When Ba3SiO in Imma is calculated with HSE06, the calculated direct band gap is 0.33 eV, the calculated band-gap energy (incl. SOC) is 0.34 eV and the calculated minimum vertical band gap in the presence of SOC is 0.34 eV. Experimentally, Ba3SiO (orthorhombic inverse perovskite, Pnma) has a band gap of 0.62 eV (ceramic, 300 K, diffuse reflectance). When Tl3Mn2SnF9 in P-3m1 is calculated with r²SCAN+U, the Mn-site V_zz is 0.47 ×10²¹ V/m², the quadrupole asymmetry parameter for manganese is 0.00, the Mn quadrupolar coupling constant C_Q (absolute value) is 3.73 MHz, the maximum manganese nuclear quadrupole resonance (NQR) frequency is 1.12 MHz, the Sn-site V_zz is -3.10 ×10²¹ V/m² and the quadrupole asymmetry parameter for tin is 0.00. When Cs2CdO2 in No. 12 is calculated with r²SCAN+rVV10, the average atomic basin volume of cesium from Bader analysis is 35.7 Å^3, the average atomic basin volume of cadmium from Bader analysis is 24.9 Å^3 and the average atomic basin volume of oxygen from Bader analysis is 17.4 Å^3. We ran r²SCAN+rVV10 on Ag3AlTe3 in No. 14 and found that its average atomic basin volume of silver from Bader analysis is 23.0 Å^3, its average atomic basin volume of aluminum from Bader analysis is 8.5 Å^3 and its average atomic basin volume of tellurium from Bader analysis is 40.7 Å^3.